- ordered Hf₀.₂₅Zr₀.₇₅O₂ (space group I-42m, #121): optB88-vdW calculated band gap 4.3 eV
- YNaOS (space group P3m1, #156), (11-20) slab, film thickness 8.5 Å: HSE06@PBE calculated band gap 3.9 eV
- ZrGeSi4N8 (space group Pm): HSE06@PBE calculated band gap 3.9 eV
- Ba₂AlTaO₆ (barium aluminum tantalate) (space group Fm-3m, #225): HSE06@PBE calculated band gap 5.4 eV
- m-hafnium dioxide, (001) slab, film thickness 10.5 Å: DFT-PBE calculated band gap 4.3 eV; vs experiment: bulk HfO2 (monoclinic, P21/c): band gap = 6.0 eV (approximate)
- vacancy-ordered double perovskite rubidium hexachlorohafnate: WC calculated band gap 4.1 eV
- Ga6TeSe5 (space group Cm), sheet, 1 layer: DFT (LDA) calculated band gap 1.7 eV
- rock-salt zirconium mononitride (space group Fm-3m, #225), (001) slab, film thickness 13.8 Å: DFT-PBEsol calculated band gap 0.0 eV; vs experiment: bulk ZrN (Fm-3m): band gap = 0 eV (a metal, no gap)